| Crystal | Space group | Case | Theory | Volume [Å³ per atom] | experiment |
|---|---|---|---|---|---|
| Co | Fm-3m | - | DFT (PBE) | 10.9 | volume = 11.13 Å³/atom (diffraction) |
| KLaZrNbO6 | F-43m | at 5 GPa | vdW-DF-C09 | 13.1 | - |